[PBE] NaSbS2 (P2/c): calculated band gap = 1.09 eV [experimental value: NaSbS2 (C2/c): optical gap = 1.73 eV (at room temperature, by diffuse reflectance, on a powder)]